DFT results

Within DFT (r2SCAN), a film, in (100) orientation, of Pd8Ag intermetallic (~8 Å thick ({110} of the parent cubic lattice), outermost Pd replaced by Co) is found to have a calculated band-gap energy of 0.0 eV. A silver substitutional on zinc in Pd7Au3Zn2 intermetallic [Fmmm] (1 of 6 replaced) was studied in hybrid DFT (HSE06), where its electronic density of states near the Fermi level (within about 0.4 eV) equals 0.411 states/eV per atom. Within DFT (r2SCAN), the (001) surface of gold aluminum sulfide (AuAlS2) [C2/c] (t_film = 14.6 Å) is found to have an E_vac − E_CBM of 4.0 eV. magnesium silver aluminum selenide (Mg2AgAlSe4) [I-42m] was studied in hybrid DFT (HSE06), where its a-axis length equals 5.994 Å, its lattice parameter c equals 11.36 Å, its mass density equals 4.064 g/cm^3, its nearest-neighbor distance averaged over all atoms equals 2.473 Å and its min. internuclear distance equals 2.392 Å. Within r²SCAN+SOC, lead niobium fluoride (PbNbF6) [Fm-3m] is found to have a formation enthalpy of -2.9 eV/atom. The (010) surface of strontium metavanadate [C2/m] (t_film = 3.6 Å) was studied in DFT-PBEsol, where its E_vac − E_CBM equals 4.6 eV. barium vanadium sulfide (Ba2VS4) [P2_1/m] was studied in DFT (r2SCAN), where its a-axis length equals 6.841 Å, its cell length b equals 6.685 Å, its lattice parameter c equals 8.978 Å, its mass density equals 3.884 g/cm^3, its nearest-neighbor distance averaged over all atoms equals 2.477 Å and its lattice parameter β (conventional cell) equals 109.0 °. Within DFT (r2SCAN), neutral antisite cobalt on the gold sublattice in gold cobalt oxide (AuCoO2) [P6_3/mmc] (simulation box of 32 atoms) (remark: doubtful: the run may have ended in a false, metastable or unconverged electronic or spin state) is found to have a maximum local spin moment of 2.091 μB. Within DFT (r2SCAN), an arsenic substitutional on antimony in Ag3SbSe3 [R-3] (1 of 4 replaced) is found to have a substitutional energy of 0.7 eV. Within HSEsol, a rhenium substitutional on platinum (next to 12 Pt) in Pt7Cu intermetallic [Fm-3m] (1 of 28 replaced) is found to have an electronic density of states near the Fermi level (within about 0.4 eV) of 0.692 states/eV per atom. Within LC-ωPBE+SOC, Ga7P2As2Sb3 [P1] is found to have a calculated largest E_g near the Fermi energy of 5.080 eV and a calculated energy gap between occupied and unoccupied states of 5.080 eV. TiNbVSn [F-43m] was studied in DFT-PBEsol, where its formation enthalpy equals -0.2 eV/atom. cubic SRO was studied in DFT-PBEsol (remark: doubtful), where its bulk elastic modulus equals 181 GPa. In the lab, SrRuO3 (Pnma) shows a bulk modulus of 171.7 GPa (polycrystal, 97% dense, ultrasonic pulse-echo). The (110) surface of Ti5Rh4Pt [P4/mmm] (8.2 Å film) was studied in hybrid DFT (HSE06) (remark: doubtful: it includes the strain energy of another functional's geometry), where its γ_surf equals 2.1 J m-2. Within hybrid DFT (HSE06), a neutral P-on-As antisite in In2GaP2As [Cm] (36-atom cell) is found to have a calculated largest E_g near the Fermi energy of 1.240 eV and a calculated energy gap between occupied and unoccupied states of 1.240 eV. The (10-10) surface of FeB2 [P63/mmc] (9.6 Å film) was studied in optPBE-vdW, where its WF equals 4.8 eV. In2Sb2Ga2Te9 [C2/m] was studied in PET-OMat-S (machine-learned potential) (remark: doubtful: it includes the strain energy of another functional's geometry), where its formation enthalpy equals -0.2 eV/atom. A nitrogen substitutional on oxygen (site 2 of 2) in Cs4O5At [I4] (1 of 15 replaced) was studied in hybrid DFT (HSE06) (remark: doubtful: it includes the strain energy of another functional's geometry), where its substitutional energy equals 4.2 eV. Within rev-vdW-DF2, Sn2SSe3 [P2/m] (remark: doubtful) is found to have an electron effective mass of 0.31 mₑ. Within DFT (r2SCAN), the (100) surface of K2MnI5 [I4mm] (12.5 Å film) is found to have a γ_surf of 0.1 J m-2. Within DFT (r2SCAN), Al5P4As [Cm] is found to have a direction-averaged hole mass m_h (harmonic mean) of 0.386 mₑ. Within DFT-PBEsol, HgMoIr2 intermetallic [P4/mmm] is found to have an elastic tensor component C33 of 328.3 GPa, an elastic tensor component C44 of 84.24 GPa, a Poisson's ratio ν_H in the Hill approximation of 0.319, a longitudinal wave speed c_L in a polycrystal of 4.545 km/s, a transverse wave speed c_T in a polycrystalline solid of 2.344 km/s and a Debye temperature from elastic constants of 312.6 K. The (010) surface of hafnium tungsten carbide (HfW3C4) [C2/m] (t_film = 7.8 Å) was studied in hybrid DFT (HSE06) (remark: doubtful: it includes the strain energy of another functional's geometry), where its γ_surf equals 3.1 J m-2. calcium platinum gallium silicide (CaPt2GaSi) [P4/nmm] was studied in hybrid DFT (HSE06), where its electronic density of states near the Fermi level (within about 0.2 eV) equals 0.451 states/eV per atom. Ag2MgGeSe4 [C2] was studied in PBE0, where its calculated band-gap energy equals 2.3 eV. Al2Ga4PSb5 [P3m1] was studied in DFT (r2SCAN), where its a-axis length equals 4.251 Å and its lattice parameter c equals 21.08 Å. Pd12PtCuVTa [Immm] was studied in PET-OMAD-S (machine-learned potential), where its formation enthalpy equals -0.3 eV/atom. A silver substitutional on zinc (site 2 of 5) in Ca2NiZn7 intermetallic [C222] (1 of 21 replaced) was studied in PBEsol+DMFT, where its maximum PM-phase persistent d-shell moment equals 0.060 μB and its maximum instantaneous local moment of a d shell equals 0.871 μB. The (100) surface of GaAl4P2As3 [I-4m2] (4.0 Å film) was studied in hybrid DFT (HSE06), where its nearest-neighbor distance averaged over all atoms equals 2.340 Å, its vertical distance between the film's topmost and bottommost nuclei equals 3.363 Å and its min. internuclear distance equals 2.281 Å. The (010) surface of yttrium monocarbide [C2/m] (t_film = 3.5 Å) was studied in HSE12s, where its calculated band-gap energy equals 0.0 eV. A neutral Si-on-Mn antisite (6-fold site) in YMn4Si2 [Cmmm] (28-atom cell, from the pure elements) was studied in DFT-PBEsol, where its ΔE_f equals 0.6 eV. The (11-20) surface of rubidium lutetium oxide (RbLuO2) [P6_3/mmc] (t_film = 8.5 Å) was studied in vdW-DF-C09, where its E_vac − E_CBM equals 0.6 eV.